DFT results

| formula | symmetry | observed | theory | result |
|---|---|---|---|---|
| Sc2Pt2In | P3m1 | - | r²SCAN | density 9.84 g/cm³; cohesive energy 5.47 eV/atom; states at Fermi level 0.692 per eV per atom |
| rhombohedral BiGdI6 | R3 | - | r2SCAN+rVV10 | net magnetic moment 0.88 μB/atom |
| spinel Fe2MgO4 | - | ordered moment 3.89 μB (spinel, for Fe, Fe3+ on tetrahedral A site, 14 mol% Mg on A sites, neutron diffraction), saturation magnetisation 0.145 T (depends on heat treatment) | r2SCAN+U | largest atomic moment 4.03 μB; magnetisation 0.00 T; lead of parallel spins over the best other order -2 meV per magnetic atom |
| monoclinic Pb2S7O10 | C2 | - | PBE | net magnetic moment 0.00 μB/atom |
| K2NiF5 | Cmmm | - | r2SCAN+U | calculated least direct gap 1.53 eV |
| PdAsS | P213 | volume 17.56 Å³/atom (diffraction) | r²SCAN | volume 17.9 Å³/atom |
| LiCaSb | F-43m | - | HSE06 | calculated least direct gap 2.68 eV |
| rhombohedral Co7Fe6Y | R-3c | - | r²SCAN | largest atomic moment 2.95 μB; magnetisation 1.84 T; size of the spin polarisation at Fermi level 60 %; lead of parallel spins over the best other order 226 meV per magnetic atom |
| tetragonal BaPdO4H4 | I4cm | - | r2SCAN+rVV10 | formation energy -1.40 eV/atom |
| hexagonal Pt2SrKP2 | P-6m2 | - | r²SCAN | formation energy -0.93 eV/atom |
| orthorhombic NbTiSrRbO6 | Pmn21 | - | r²SCAN | volume 12.8 Å³/atom |
| WF3 | R-3c | - | r²SCAN | shear modulus 15 GPa; Young's modulus 38 GPa |
| hexagonal Mn3YB2 | P6/mmm | - | PBE | largest atomic moment 1.63 μB; magnetisation 0.82 T; size of the spin polarisation at Fermi level 34 %; lead of parallel spins over the best other order 27 meV per magnetic atom |
| triclinic NSF | P1 | - | r2SCAN+D4 | formation energy -0.51 eV/atom |
| rhombohedral Al3Ni4Mg | R-3m | - | r²SCAN | formation energy -0.54 eV/atom |
| hexagonal AgSc5Li2 | P-6m2 | - | PBE | net magnetic moment 0.00 μB/atom |